Computed values

LiGe3SbTe5 (R3m) / HSE06 / calculated energy gap 1.02 eV
O4SiZn2 phase III / HSE06 / calculated energy gap 4.69 eV; vs measured: O4SiZn2 (willemite, R-3): band gap 5.4 eV
α-spodumene (AlLiO6Si2) / r2SCAN / calculated energy gap 6.46 eV
layered perovskite Nb2O7Sr2 (Cmc21, no. 36) / G0W0 with spin-orbit coupling / calculated energy gap 4.63 eV; vs measured: optical gap 3.87 eV (at an unstated temperature, by diffuse reflectance, on a powder)
CaP2Si (I-42d, no. 122) / HSE06 / calculated energy gap 2.00 eV
AgZnGaS3 (silver zinc gallium sulfide) (I-42d, no. 122) / HSE06 / calculated energy gap 2.38 eV
chalcostibite CuS2Sb / HSE06 / calculated energy gap 1.62 eV; vs measured: optical gap 1.4 eV (taken as an indirect edge, at an unstated temperature, by diffuse reflectance, on a powder)
Mn5PdS8 (manganese palladium sulfide) (C2/m, no. 12) / HSE06 / calculated energy gap 0.00 eV
Sm-Tc-Al compound Sm2TcAl3 (P63/mmc, no. 194) / r2SCAN (remark: 4f levels left out) / calculated energy gap 0.00 eV
Mg-Pb compound MgPb2 (P63/mmc, no. 194) / rev-vdW-DF2 / calculated energy gap 0.00 eV
LiCaAl3N4 (lithium calcium aluminum nitride) (I41/a, no. 88) / HSE06 / calculated energy gap 4.26 eV
B2CS (I-42d) / HSE06 / calculated energy gap 2.22 eV